Relaxed structures from a DFT study of GaN (P63mc) with Hf on 2.78% of the Ga sites (1.2×10²¹ cm⁻³); periodic array of neutral dopants, at the undoped r2SCAN lattice

They can include metastable forms, forms that only their symmetry keeps from distorting, and reference structures, such as a clean host or a free molecule. Many lattices were held, and may come from another functional.

A doped cell (35 Ga, 1 Hf and 36 N atoms), relaxed in r2SCAN on the undoped crystal's lattice:
72
Lattice="4.7758 -8.2719 0 -4.7758 -8.2719 0 0 0 -10.3689" pbc="T T T"
Ga 0.001 -9.191 -10.366
Ga 0 -14.706 -10.349
N 0.001 -14.706 -8.367
N -1.601 -11.944 -8.42
N 1.602 -11.944 -8.42
N -3.184 -9.202 -8.42
N 0.001 -9.192 -8.414
N 3.185 -9.202 -8.42
N -1.583 -6.429 -8.42
N 1.584 -6.429 -8.42
N 0.001 -3.677 -8.415
Ga 0.001 -12.832 -7.82
Ga -1.59 -10.109 -7.783
Ga 1.591 -10.11 -7.783
Ga -3.152 -7.372 -7.82
Ga 0.001 -7.355 -7.783
Ga 3.153 -7.372 -7.82
Ga -1.588 -4.594 -7.779
Ga 1.59 -4.595 -7.779
Ga 0.001 -1.843 -7.779
N 0.001 -12.783 -5.85
N -1.586 -10.107 -5.829
N 1.587 -10.107 -5.829
N -3.11 -7.396 -5.849
N 0.001 -7.36 -5.829
N 3.111 -7.396 -5.849
N -1.594 -4.598 -5.823
N 1.595 -4.597 -5.823
N 0.001 -1.836 -5.822
Hf 0.001 -14.706 -5.218
Ga -1.617 -11.914 -5.173
Ga 1.619 -11.915 -5.173
Ga -3.167 -9.231 -5.173
Ga 0.001 -9.192 -5.18
Ga 3.168 -9.231 -5.173
Ga -1.549 -6.429 -5.173
Ga 1.55 -6.429 -5.173
Ga 0 -3.677 -5.183
N 0.001 -14.707 -3.185
N -1.59 -11.95 -3.226
N 1.592 -11.949 -3.226
N -3.183 -9.191 -3.226
N 0.001 -9.191 -3.232
N 3.185 -9.191 -3.226
N -1.592 -6.435 -3.226
N 1.594 -6.435 -3.226
N 0.001 -3.677 -3.234
Ga 0.001 -12.839 -2.552
Ga -1.587 -10.109 -2.583
Ga 1.589 -10.108 -2.583
Ga -3.158 -7.368 -2.552
Ga 0.001 -7.358 -2.583
Ga 3.16 -7.368 -2.552
Ga -1.587 -4.594 -2.586
Ga 1.589 -4.593 -2.586
Ga 0.001 -1.844 -2.586
N 0.001 -12.868 -0.614
N -1.59 -10.109 -0.638
N 1.591 -10.11 -0.638
N -3.184 -7.353 -0.614
N 0.001 -7.355 -0.638
N 3.185 -7.353 -0.614
N -1.59 -4.595 -0.639
N 1.591 -4.595 -0.639
N 0.001 -1.84 -0.639
Ga -1.6 -11.944 -0.001
Ga 1.602 -11.944 -0.001
Ga -3.184 -9.202 -0.001
Ga 3.185 -9.202 -0.001
Ga -1.583 -6.429 -0.001
Ga 1.584 -6.429 -0.001
Ga 0.001 -3.677 0.001
